formula	symmetry	system	method	remark	result	lab value
SbSeO	I4/mmm	in the unit cell of SbSO	r2SCAN+D3(BJ)-ATM	-	D(E) averaged from about 0.2 eV below to about 0.2 eV above EF 0.100 states/eV per atom	-
MgScGa	P6₃/mmc	-	r2SCAN+D3(BJ)-ATM	-	ΔHf -0.51 eV atom⁻¹	-
Sr₂ZnAsBi	Cmc2₁	-	PBEsol	-	bulk modulus K 36 GPa	-
ZnTiF6	C2/m	-	r2SCAN	-	ε(0) 8.2	-
Rb₂TeO₄	I4/mmm	-	mBEEF	-	ΔHf -1.57 eV atom⁻¹	-
chalcopyrite CdSnAs2	I-42d	+1% uniaxial strain along [110]	HSE06	-	calculated E_gap 0.22 eV	unstrained CdSnAs2 (I-42d): band gap = 0.26 eV
SrTlO₆I	P312	-	PBEsol+D3	doubtful	harmonic mean of the directional hole effective masses 4.956 m_e	-
LaN₂	C2/c	-	r2SCAN	-	unit cell dimension a 6.728 Å; unit cell dimension b 4.125 Å; unit cell dimension c 6.514 Å; mass density 6.306 g/cc; mean nearest-neighbor separation 1.656 Å; ∠(a, c) of the conventional cell 103.5 degrees	-
MgTa₂O₆	Amm2	-	HISS	-	calculated direct gap Eg,dir 6.408 eV; G_VRH 19.70 GPa; VRH-averaged elastic modulus E 53.64 GPa; Poisson's ratio νH in the Hill approximation 0.361; polycrystalline longitudinal sound velocity 4.166 km/s; transverse sound velocity vt of the polycrystalline aggregate 1.941 km/s	MgTa2O6 (P42/mnm): optical gap = 4.28 eV (at an unstated temperature, from the absorption edge in transmission, on a single crystal)
SnCdTe2	P3m1	+1.5% biaxial strain in the (0001) plane	HSEsol	-	calculated direct gap Eg,dir 0.339 eV	-
BaAg₂SnS₂Te₂	C2	-	r2SCAN	-	harmonic mean of the directional hole effective masses 0.523 m_e	-
K2S2O5	P21/m	-	PBEsol	without LO-TO splitting	highest phonon wavenumber at q = 0 (without LO–TO splitting) 1149 cm^-1	-
B₄AsN₃	P-43m	-	PBEsol0	-	BN–BAs mixing energy (F-43m endmembers as reference) 715.6 meV/atom	-
Sn₅S₂Se₂Te	R3m	-	HSE03	-	calculated E_gap 0.29 eV	-
Ti2Ni3	C2/m	on the lattice of Ti2Pt3	AM05	-	D(E) averaged from about 0.2 eV below to about 0.2 eV above EF 1.171 states/eV per atom	-
PtGe	P213	-	HSE06	-	lowest q = 0 optical phonon frequency ν_opt (minus sign if imaginary) 28.18 cm^-1	-
Li2GaBS4	I-4	on the lattice of Li2ScBS4	HSE06	-	calculated E_gap 4.46 eV	-
Ta4Mo	R-3m	-	PET-OMAD-S (machine-learned potential)	without LO-TO splitting	highest phonon wavenumber at q = 0 (without LO–TO splitting) 208 cm^-1	-
Ti₆CSb₂	P-62m	-	r2SCAN	doubtful	resistivity ρ at 300 K 196.4 μΩ·cm	-
BaAsO3	Fm-3m	-	MACE-MPA-0 (machine-learned potential)	-	atomic volume 13.7 Å3/atom	-
ZnIn₂Se₄	P-42m	-	LDA	-	single-crystal elastic constant C13 39.97 GPa; single-crystal elastic constant C33 64.42 GPa; single-crystal elastic constant C44 32.49 GPa; Poisson's ratio νH in the Hill approximation 0.300; polycrystalline longitudinal sound velocity 3.683 km/s; transverse sound velocity vt of the polycrystalline aggregate 1.968 km/s	-
Cs₂ScAlTe₄	C2	-	r2SCAN	-	ΔHf -1.23 eV atom⁻¹	-
CaCdHgF6	Imm2	on the lattice of SrCaHgF6	r2SCAN	-	mean nearest-neighbor separation 2.404 Å; average Cd-site bond length (8 nearest neighbors) 2.401 Å	-
CrFeCoSn	F-43m	-	HISS	-	net magnetization 2.19 μ_B/atom	-
BaLa₂Hg₃	P4/mmm	-	PBEsol	-	bulk modulus K 45 GPa	-
SO2	P212121	-	PET-MAD-S 1.6+D3(BJ) (machine-learned potential)	without LO-TO splitting	highest phonon wavenumber at q = 0 (without LO–TO splitting) 1323 cm^-1	SO2 (Aea2): highest zone-centre phonon = 1322 cm⁻¹ (infrared absorption)
LiAgS	F-43m	-	HSEsol	without LO-TO splitting	highest phonon wavenumber at q = 0 (without LO–TO splitting) 274 cm^-1	-
IrPtAl4	C2/m	-	HSE06	-	θD^el 427.4 K	-
Si₂Ge₃C	Imm2	-0.5% (001) biaxial strain	r2SCAN	-	lowest q = 0 optical phonon frequency ν_opt (minus sign if imaginary) 105.0 cm^-1	-
NbIr3	Pm-3m	+3% uniaxial strain along [111]	OFR2	-	D(E) averaged from about 0.2 eV below to about 0.2 eV above EF 0.398 states/eV per atom; avg. Fermi velocity vF 6.059 10⁵ m/s; elastic strain energy 23.81 meV/atom; σ_uniaxial (tensile > 0) 17.12 GPa	-
beta-Sn₃N₄	-	-	r2SCAN	-	lowest q = 0 optical phonon frequency ν_opt (minus sign if imaginary) 61.88 cm^-1; orientation-averaged phonon thermal conductivity at 300 K 8.913 W/m·K; lattice contribution to the thermal conductivity normal to the c axis at 300 K 5.215 W/m·K; κph ∥ c at 300 K 16.31 W/m·K; isotropic average of the lattice thermal conductivity tensor at 300 K in the absence of isotopic disorder 9.102 W/m·K	-
MgZn₃Se₄	Pm	-	r2SCAN	-	calculated direct gap Eg,dir 2.113 eV	-